| Compound | Symmetry | System | Theory | Remark | Result | lab value |
|---|---|---|---|---|---|---|
| LaHg₂ | P6/mmm, hexagonal | -3% biaxial strain in the (0001) plane | PBEsol | without LO-TO splitting | ω_max(Γ) 137 1/cm | - |
| B2 CuZr | - | -2% biaxial strain in the (111) plane | r²SCAN | doubtful: the average over energy may be far from the value at the Fermi level itself, and can even change the other way | density of electronic states g(E) within roughly 0.2 eV on either side of the Fermi level 1.343 states/eV per atom | - |
| LiBiSeTe | Pmn21 | +2% uniaxial strain along [001] | GLLB-SC | - | directionally averaged hole effective mass (harmonic mean) 0.716 m₀ | - |
| ZrTiSn₂S₈ | - | nanosheet, +1% biaxial strain in its plane | PET-OMAD-S (machine-learned potential) | - | strain energy per atom 1.848 meV per atom; average in-plane stress σ_2D (+ tensile, − compressive) 0.777 N/m | - |
| PtNi₃SiGe₃ | Pm, monoclinic | - | PBEsol | - | shortest Pt–neighbor distance in the first coordination shell 2.347 angstrom; maximum first-shell Pt–neighbour separation r_max 2.800 angstrom | - |
| tetragonal Nb₄N₃ | - | -3.6% biaxial strain in the (001) plane, other dimensions held | PET-OMat-S (machine-learned potential) | - | strain energy per atom 78.59 meV per atom; average in-plane stress (tensile positive) -31.66 GPa | - |
| GaIn2BP4 | Cm | at 4 GPa | HSE06@PBE | - | calculated direct gap E_g,dir 0.617 eV | - |
| NbW₃S₈ | P6̄m2, hexagonal | +1% uniaxial strain along [0001] | PBE+D3(BJ) | - | atomic volume 18 Å^3/atom | - |
| GaAlN₂ | P3m1, trigonal | - | LDA | - | ΔH_f -1.4 eV per atom | - |
| ZnBi₂S₄ | - | nanosheet | r²SCAN | - | VBM depth below vacuum 6.2 eV | - |
| MgZnO2 | R3m | +2.4% biaxial strain in the (0001) plane | r²SCAN+D3(BJ)-ATM | - | strain energy per atom 11.01 meV per atom; average in-plane stress (tensile positive) 6.139 GPa | - |
| rock-salt InN | Fm-3m | - | BLYP | - | compression modulus 125 GPa | bulk modulus 170 GPa |